MACE-MPA-0 (machine-learned potential) predicts that ordered YSe₀.₅S₀.₅ (R3m) has a minimum optical phonon frequency ω_min at the Γ point (imaginary modes negative) of 115.8 cm⁻¹. hybrid DFT (HSE06) gives ordered AlP₀.₅As₀.₅ (P4̄m2) (+1.2% [001] uniaxial strain) a calculated direct gap Eg,dir of 2.183 eV. DFT (PBEsol) gives double perovskite NaLa₂TaO₆ (+3% [100] uniaxial strain) a minimum optical phonon frequency ω_min at the Γ point (imaginary modes negative) of 52.90 cm⁻¹, a mean clamped-ion dielectric constant of 4.570 and a mean long-wavelength refractive index of 2.138. As measured, ZrSi2 (Cmcm) has a volume of 16.71 Å³/atom (diffraction). r2SCAN+SOC gives ZrSi₂ (Cmcm) a cell volume per atom of 16.7 A^3/atom. HISS gives V3W2Al (P4/mmm) a calculated band gap of 0.00 eV. DFT (PBEsol) gives Ta₄RuCo (I422) a near-Fermi-level density of states (DOS, window half-width ≈ 0.2 eV) of 0.923 states/eV per atom, a GH of 66.79 GPa, a Hill-averaged Young's modulus of 183.3 GPa, a C11 of 342.4 GPa, a C12 of 209.1 GPa and a C13 of 169.7 GPa. DFT (PBEsol) gives InGa₅AlP₇ (R3m) (with the lattice vectors of InGa₅AlAs₇) a calculated band gap of 0.60 eV. DFT (PBEsol) gives YCoF₆ (R3̄) (with the lattice vectors of InCoF₆) a net magnetization of 0.50 Bohr magnetons per atom.